- chalcopyrite AgAlS2: PBEsol volume per atom 21 Å³/atom [lab value: volume = 20.80 Å³/atom (diffraction)]
- AgAlCuPt (space group P4/mmm, #123), SL with (m, n) = (1, 1): EAM (force field) bulk elastic modulus 135 GPa
- BFe (space group Pnma, #62): MACE-MPA-0 (machine-learned potential) volume per atom 8 Å³/atom [lab value: volume = 8.23 Å³/atom (300 K, diffraction)]
- ordered Cs0.5Na0.5Au (space group P4/mmm, #123): MACE-MPA-0 (machine-learned potential) volume per atom 32 Å³/atom
- ZrNBr, sheet, two layers, parallel, Br over Zr: LDA calculated band gap 1.5 eV
- Li2Mg2BiAs (space group P4mm), 1 + 1 superlattice: PBE calculated band gap 0.0 eV
- CoO2, atomically thin sheet, double layer, interlayer rotation 180°, O–O eclipsed across the interface: r2SCAN+rVV10 N(E) within ~0.2 eV of EF 0.649 states/eV per atom, near-EF spin polarization -99.53 %, maximum atom-resolved spin moment 0.721 μB
- Bi2Te3, sheet, two layers, turned 180°, Te over Te: HSE06 E_vac − E_CBM 4.2 eV
- Sb2SeTe2, atomically thin sheet, 2L, θ = 180°, Se atop Te: LDA (remark: doubtful) E_vac − E_CBM 4.4 eV
- ordered Ga0.5Al0.25In0.25As0.5Sb0.5 (space group Pm, #6), SL with (m, n) = (1, 1): PBEsol volume per atom 27 Å³/atom
- cubic LaAlO3 (space group Pm-3m): PBE (remark: doubtful: it includes the strain energy of another functional's geometry) E_form -3.2 eV atom⁻¹ [lab value: LaAlO3 (perovskite, R-3c): formation enthalpy = -1801.6 kJ/mol (298 K)]
- FePb2Se2Te (space group P3m1, #156): PBEsol volume per atom 25 Å³/atom
- AgCo (space group P-6m2, #187): PBE+D2 magnetic moment 0.9 μB/atom
- Sb2SnTe4, atomically thin sheet, bilayer, parallel stacking, Te above subsurface Te: PBE E_vac − E_CBM 4.3 eV
- AgAuIn2 (space group Pmma, #51): LAK (remark: doubtful: it includes the strain energy of another functional's geometry) E_form 0.0 eV atom⁻¹
- KLiNb2O6 (space group R3): r2SCAN+D3(BJ)-ATM (remark: doubtful) direction-averaged hole mass mh (harmonic mean) 2.491 m₀